We ran hybrid DFT (HSE06) on Mn2AlB2 MAB phase (+2% uniaxial deformation along [100]) and found that its theoretical band gap is 0.0 eV. As measured, unstrained Mn2AlB2 (Cmmm) has a band gap of 0 eV (metallic, no gap).
We ran r2SCAN+D3(BJ) on ScClI2 (C2/m, no. 12) (remark: doubtful) and found that its electron effective mass is 1.56 electron masses.
When ZnS2C2O6F6 (R-3, no. 148) is calculated with HSE06+D3(BJ), the formation energy is -1.6 eV per atom.
When CaY2GeO6 (R-3, no. 148) is calculated with hybrid DFT (HSE06), the theoretical band gap is 6.1 eV.
When LaAu2Pb2 (I4/mmm, no. 139) is calculated with hybrid DFT (HSE06), the density of states within about 0.2 eV of the Fermi level is 0.242 states/eV per atom.
We ran DFT-LDA on LaCuSeTe (R-3m) and found that its theoretical smallest direct gap is 0.507 eV.
We ran hybrid DFT (HSE06) on GaAlAsSb (Pmc21) (+1% biaxial strain in the (100) plane, other dimensions held) and found that its theoretical band gap is 0.8 eV.
We ran hybrid DFT (HSE06) on cubic perovskite BaSiO3 (Pm-3m) (remark: doubtful) and found that its hole mass (harmonic mean over directions) is 0.643 m_e.
When Co2Pt2NiAl (P4mm, no. 99) is calculated with DFT (PBEsol), the volume is 12 Å³ per atom.
We ran hybrid DFT (HSE06) on TaNb3VN5 (P3m1, no. 156) (remark: doubtful: it includes the strain energy of another functional's geometry) and found that its formation energy is -1.3 eV per atom.
When ordered Ge0.5Si1.5C3 (Cm, no. 8) (at p = 5 GPa) is calculated with DFT (r2SCAN), the volume is 10 Å³ per atom.
When BaSrNi2Si2 (Imma, no. 74) is calculated with hybrid DFT (HSE06), the formation energy is -0.5 eV per atom.
We ran DD-r2SCANH+SOC on LaSc3InN5 (Imm2, no. 44) (at the lattice parameters of YSc3InN5) and found that its theoretical smallest direct gap is 1.067 eV.
When SrRuTeO6 (P312) is calculated with hybrid DFT (HSE06), the theoretical band gap is 1.9 eV.
When Ca2LaY (P4mm, no. 99) is calculated with r2SCAN+D3(BJ), the density of states within about 0.2 eV of the Fermi level is 1.329 states/eV per atom and the mean Fermi velocity is 1.754 10⁵ m/s.
When L12 FePt3 (Pm-3m, no. 221) (+1.6% isotropic strain within the (001) plane) is calculated with hybrid DFT (HSE06) (remark: not the ground state), the volume is 15 Å³ per atom. Measurements on unstrained FePt3 (Pm-3m) find a volume of 14.42 Å³/atom (diffraction).
We ran rev-vdW-DF2 on MnPb2 (I4/mcm) (remark: not the ground state) and found that its density of states within about 0.4 eV of the Fermi level is 0.794 states/eV per atom, its spin polarisation near the Fermi level is -30.71 % and its largest spin moment on one atom is 3.251 μB.
We ran DFT (PBEsol) on NbAuLi (Cmme, no. 67) (remark: without LO-TO splitting) and found that its highest zone-center phonon is 363 cm⁻¹.
We ran PET-OMAD-S+D3(BJ) (machine-learned potential) on ordered GaSb0.5P0.5 (P-4m2, no. 115) and found that its energy of mixing from GaP and GaSb in the F-43m structure is 56.74 meV/atom.
We ran hybrid DFT (HSE06) on Ti2Mo (Cmcm) and found that its volume is 16 Å³ per atom.
We ran MS2 on hcp Al (P63/mmc, no. 194) (+1.6% uniaxial deformation along [0001]) (remark: doubtful) and found that its energy relative to the unstrained cell is 1.570 meV/atom.
We ran DFT (r2SCAN) on CaMg2Ag4 (I4/mmm) and found that its resistivity from phonons at 300 K (in the basal plane) is 8.537 μΩ cm, its resistivity from phonons at 300 K (along c) is 8.794 μΩ cm, its electron-phonon coupling constant λ is 0.277 and its electrons' mean free path at 300 K is 15.60 nm.
We ran DFT (r2SCAN) on Pb3GeSi6 (R3m) and found that its lowest optical phonon at the zone centre (negative if imaginary) is 29.69 cm⁻¹.
We ran HSE12 on W2InGaO8 (Imm2, no. 44) (at p = 3 GPa) and found that its volume is 11 Å³ per atom.